Simulation summary

compound & space group & system & functional & theoretical largest spacing between adjacent energy levels near the Fermi level [eV] & theoretical gap between the highest occupied and lowest unoccupied levels [eV] & expt. \\
\hline
tetragonal BaLaGaO4 & I4mm, No. 107 & neutral missing O atom (next to 1 Ga), 35-atom supercell & PBE+D3 & 2.164 & 2.164 & - \\
tetragonal Cs2SnBrI5 & I4mm, No. 107 & neutral missing I atom (site 2 of 2), 36-atom supercell & LDA & 1.658 & 0.000 & Cs2SnBrI5 (alloy, Fm-3m): band gap = 1.38 eV (film, optical absorption edge) \\